Simulation summary

| formula | space group | case | theory | result | measured |
|---|---|---|---|---|---|
| ordered Ge<sub>0.5</sub>Si<sub>0.5</sub>O<sub>2</sub> | No. 47 | neutral Ge-site vacancy (site 1 of 2), 36-atom supercell | PBEsol | mean outward NN displacement Δr around the defect 0.052 Å; largest host-atom relaxation distance 0.097 Å | - |
| (11-20) CuPt-ordered GaP<sub>0.5</sub>As<sub>0.5</sub> surface | - | film thickness 7.8 Å | HSE06@PBE | computed band-gap energy 1.68 eV | bulk GaP0.5As0.5 (alloy, F-43m): band gap 2.0 eV (300 K) |